DFT results

H6VO3F3 in No. 160 | PBEsol | enthalpy of formation: -1.69 eV per atom
GaCuBe2Te4 in No. 121 | PBEsol (remark: without LO-TO splitting) | highest phonon wavenumber at q = 0 (without LO–TO splitting): 470 cm⁻¹
CdAg2SiSe2Te2 in No. 5 | MACE-MPA-0 (machine-learned potential) | GH: 12.45 GPa | Hill Young's modulus EH: 33.79 GPa | polycrystalline Poisson's ratio ν (Hill average): 0.358 | longitudinal sound velocity vl (polycrystalline): 3.221 km s⁻¹ | vt (polycrystal): 1.517 km s⁻¹ | ΘD (elastic): 164.4 K
La4Y2Ge3Se3 in P-1 | HISS (remark: doubtful: it includes the strain energy of another functional's geometry) | relative energy E_rel (reference: C2/m ordering): 0.277 meV atom⁻¹
ordered Ge0.4Si0.6 in No. 74, biaxial ε∥ = -2%, (010) plane | MACE-MPA-0 (machine-learned potential) | V/N: 20.9 Å^3/atom
PdMoTiHf in No. 99 | RPA@r2SCAN | enthalpy of formation: -0.41 eV per atom
Mo3SiC in No. 63 | PET-OMAD-S (machine-learned potential) (remark: doubtful: the cell is unstable against strain in DFT) | compression modulus: 239 GPa
Sn2VTiS8 in No. 10 | MS-PBEl | largest single-site spin moment (m_max): 1.072 μ_B
CdI3 in No. 5, biaxial ε∥ = +2.4%, (100) plane | r²SCAN | computed minimum direct band gap: 2.293 eV
yttrium oxytelluride in No. 139, biaxial ε∥ = -1%, (110) plane | PBEsol | V/N: 18.3 Å^3/atom
Rb2GeCl4 in No. 12 | r²SCAN | enthalpy of formation: -1.64 eV per atom
InLuSe2 in No. 166 | HSE06 | computed energy band gap: 1.01 eV
CoTiSi in No. 62, uniaxial strain ε = -2% along [100] | r²SCAN | a-axis length: 5.977 angstrom | b: 3.713 angstrom | c-axis lattice parameter: 6.853 angstrom | density: 5.891 g/cm^3 | average nearest-neighbor distance: 2.370 angstrom | shortest Ti–neighbor distance in the first coordination shell: 2.591 angstrom [expt.: CoTiSi (Pnma): a = 6.1 Å (powder, Guinier X-ray diffraction, on the paper's own axes)]
AlCr2V3 in No. 123 | PET-OMat-S (machine-learned potential) | enthalpy of formation: -0.12 eV per atom
RhMnO4 in No. 4 | vdW-DF-cx | D(E) averaged from about 0.4 eV below to about 0.4 eV above EF: 0.535 states/eV per atom | spin polarization around the Fermi energy: 31.83 % | largest single-site spin moment (m_max): 2.757 μ_B
BaHSI in No. 186 | SevenNet-0 (machine-learned potential) | enthalpy of formation: -1.42 eV per atom
ScBiCu2Se4 in No. 38 | PBEsol | a-axis length: 4.101 angstrom | b: 8.989 angstrom | c-axis lattice parameter: 10.54 angstrom | density: 5.958 g/cm^3 | average nearest-neighbor distance: 2.482 angstrom
NpAsS in P4/nmm, +1% biaxial strain in the (001) plane | HSE06 (remark: doubtful: the k-mesh, or the interpolation on it, may be too coarse) | net spin moment: 1.25 μB per atom
W3Si4 in No. 139 | PBEsol | second-order elastic constant C33: 501.0 GPa | second-order elastic constant C44: 223.1 GPa | polycrystalline Poisson's ratio ν (Hill average): 0.193 | longitudinal sound velocity vl (polycrystalline): 6.576 km s⁻¹ | vt (polycrystal): 4.055 km s⁻¹ | ΘD (elastic): 557.0 K
Mo9Ta2 in No. 12 | PET-OMat-S (machine-learned potential) | lowest Γ-point phonon frequency excluding acoustic modes (imaginary reported as negative): 105.0 cm⁻¹
ordered Cs0.5K0.5HBr2 in No. 97 | HSE06 | V/N: 33.0 Å^3/atom
C6H6N4O2 in No. 2, biaxial ε∥ = -1%, (100) plane | rVV10 | elastic strain energy: 0.135 meV atom⁻¹ | mean in-plane stress (negative in compression): -0.462 GPa
RhSn2 in Fm-3m | vdW-DF3-opt2 | compression modulus: 106 GPa
In3As2Sb in P-3m1, -1.2% uniaxial strain along [0001] | MS-B86bl | D(E) averaged from about 0.2 eV below to about 0.2 eV above EF: 0.471 states/eV per atom